Computed values

ZnAl2Se4 (Fd-3m)
functional: B3PW91
theoretical band gap Eg: 2.87 eV
experiment: ZnAl2Se4 (I-4): band gap 3.52 eV (13 K, optical energy gap)